DFT results

At the r2SCAN level, SrAgIn₂Sn in I4mm shows an intrinsic resistivity at 300 K of 16.1 μΩ-cm.

At the PBE0-1/3 level, 2H-tungsten disulfide in P6₃/mmc (at 4 GPa) shows a theoretical band gap E_g of 2.26 eV. Experimentally, WS2 (P63/mmc) at ambient pressure has a band gap of 1.3 eV (approximate).

According to HSE06, NaCrTiS₄ in Cm (at 5 GPa) has a cell length a of 13.17 angstrom, a b lattice parameter of 3.424 angstrom, a lattice constant c of 5.803 angstrom, a mass per unit volume of 3.212 g/cc, an average nearest-neighbor distance of 2.405 angstrom and a minimum first-shell distance around Cr of 2.371 angstrom.

At the PBEsol level, NbNi₂Si₂ in I4/mmm (remark: without LO-TO splitting) shows a top zone-centre optical mode of 554 cm-1.

According to rVV10, orthorhombic antimony triselenide has a lowest ω_opt(Γ) (< 0 if imaginary) of 12.15 cm-1.

According to PBEsol, SrLaAg₂Ga₂ in P3̄m1 has a heat of formation of -0.42 eV per atom.

At the revTPSS level, V3N in P6322 (remark: doubtful: it includes the strain energy of another functional's geometry) shows a heat of formation of -0.69 eV per atom.

At the r2SCAN level, In₂GaAuO₆ in P1̄ (remark: doubtful) shows a hole conductivity effective mass (directional harmonic mean) of 2.336 mₑ.

At the r2SCAN level, HfZrGe in P4/nmm shows a ρ_0 × λ (∥ c) of 21.60 10⁻¹⁶ Ω m².

At the r2SCAN+D4 level, Ag₃PS₄ (silver thiophosphate) in Pmn2₁ shows a heat of formation of -0.32 eV per atom.

At the HSE06 level, Zr5Al in Cmmm shows a B_0 of 99 GPa.

At the r2SCAN+D3(BJ) level, α-quartz germania in P3₁21 (-1.5% biaxial strain in the (0001) plane) shows an atomic volume of 13.0 Å^3/atom. Measurements on unstrained GeO2 (P3121) find a volume of 13.54 Å³/atom (298 K, diffraction).

According to HSE12s, Cu3Au-type MnNi₃ (-1% uniaxial strain along [110]) has a density of states within about 0.2 eV of the Fermi energy of 0.283 states/eV per atom, a spin polarisation near the Fermi level of -9.30 % and a largest atomic spin magnetic moment of 4.352 Bohr magnetons. In experiments on unstrained MnNi3 (Cu3Au type, ordered, Pm-3m), the ordered moment is 3.18 μB (for Mn, 298 K, neutron diffraction).

At the MACE-MPA-0 (machine-learned potential) level, LiLuC2O6 in R-3 shows a G_VRH of 27.18 GPa, an isotropic Young's modulus in the Voigt–Reuss–Hill (VRH) scheme of 70.77 GPa, a C11 of 136.7 GPa, a C12 of 47.30 GPa, a C13 of 21.94 GPa and a C33 of 95.20 GPa.

According to HSE06+D3(BJ), ordered Si₀.₇₅Ge₀.₂₅S₂ in P1 has a hole conductivity effective mass (directional harmonic mean) of 1.350 mₑ, a frequency of the highest optical mode at Γ in the computed cell of 609.6 cm-1 and a mixing energy relative to SiS₂ and GeS₂ in the P21/c structure of 0.697 meV per atom.

At the r2SCAN level, In6AsSb5 in Pmm2 (on the lattice of Ga6AsSb5) shows a theoretical band gap E_g of 0.72 eV.

According to LDA, TlF in P4/nmm (at 0.5 GPa) (remark: without LO-TO splitting) has a top zone-centre optical mode of 238 cm-1.

At the PBEsol level, CaInGaTe₄ in I4̄ shows a B_0 of 24 GPa.

According to PBEsol, Bi2Se3 in P21/m (remark: doubtful) has an average electronic part of the relative permittivity of 16.25 and a directionally averaged long-wavelength refractive index of 4.032. In experiments on Bi2Se3 (R-3m), the electronic permittivity is 29 (in the basal plane).

At the AFQMC level, KBaP in F4̄3m shows an E_coh per atom of 2.905 eV per atom.

According to HSE06+D3(BJ), Lu₂PbF₂ in R3̄m has an atomic volume of 19.4 Å^3/atom.

According to HSE06, Pb2Sn4Se5Te in P3m1 has a theoretical direct band gap of 0.402 eV.

According to r2SCAN, K₂NaLiCu₄Se₄ in C2/m has an atomic volume of 21.1 Å^3/atom.

According to r2SCAN+D3(BJ), As₄Se₃ (tetraarsenic triselenide) in R3̄m (remark: without LO-TO splitting) has a top zone-centre optical mode of 285 cm-1.

At the GAM level, Ba₂Ca₂SiGeS₈ in Pm shows a heat of formation of -1.34 eV per atom.

According to PBEsol, MgAl₂Te₄ in I4̄ has a hole conductivity effective mass (directional harmonic mean) of 0.378 mₑ, a G_VRH of 15.34 GPa, an isotropic Young's modulus in the Voigt–Reuss–Hill (VRH) scheme of 39.04 GPa, a C11 of 41.16 GPa and a C12 of 17.38 GPa.

At the LDA level, ordered MgS₀.₈Te₀.₂ in I4̄ shows an electron effective mass m* of 0.21 mₑ.

According to AM05, ScAu₂Sn in I4/mmm has a heat of formation of -0.61 eV per atom.

At the PBEsol level, TaNb₂Au₆In₃ in Cmmm shows a Debye temperature derived from elastic moduli of 200.9 K.

At the WC level, TiNbSb in I4/mmm (remark: doubtful: it includes the strain energy of another functional's geometry) shows a heat of formation of -0.42 eV per atom.

According to r2SCAN, W₃Ti in Ama2 has a heat of formation of 0.07 eV per atom.

According to PBEsol, Hg₃ZnSeSTe₂ in Amm2 has a polycrystalline transverse sound velocity of 1.444 km/s and a Debye temperature derived from elastic moduli of 157.6 K.